First-principles data

In6WO12 (R-3), +1.5% biaxial strain in the (11-20) plane; HSE; volume 12.5 Å³/atom; vs experiment: unstrained In6WO12 (R-3): volume 12.19 Å³/atom (diffraction)
trigonal YGeTaO6 (P312, trigonal), under biaxial strain of -1% in the (0001) plane; GGA-PBEsol; volume 12.0 Å³/atom
orthorhombic Zn5Au (Cmmm, orthorhombic); GGA-PBEsol; volume 14.4 Å³/atom
tetragonal Pd9Co2Mg (I4/mmm, tetragonal); EAM (force field); volume 14.6 Å³/atom
Ti3HfC4 (Cmmm), -2% biaxial strain in the (001) plane; PET-OMat-S (machine-learned potential); volume 10.5 Å³/atom
cubic Y3GeC (Pm-3m, cubic); HSE; volume 22.1 Å³/atom
monoclinic Al5GaP4As2 (Cm, monoclinic), under biaxial strain of +1% in the (001) plane; PET-OMAD-S+D3(BJ) (machine-learned potential); volume 20.9 Å³/atom
MgZrNi4 (F-43m); r²SCAN; volume 13.1 Å³/atom
monoclinic UCs2O2Cl4 (C2/m, monoclinic), under biaxial strain of +4.5% in the (010) plane; GGA-PBEsol; volume 30.3 Å³/atom; vs experiment: unstrained UCs2O2Cl4 (C2/m): volume 29.24 Å³/atom (diffraction)
RbTlRuF6 (F-43m); GGA-PBEsol; volume 17.2 Å³/atom
orthorhombic ordered ZrI2.5Br0.5 (Amm2, orthorhombic); LDA; volume 34.1 Å³/atom
rhombohedral C3Ge3Si2 (R3m, rhombohedral); GFN1-xTB (tight binding); volume 15.5 Å³/atom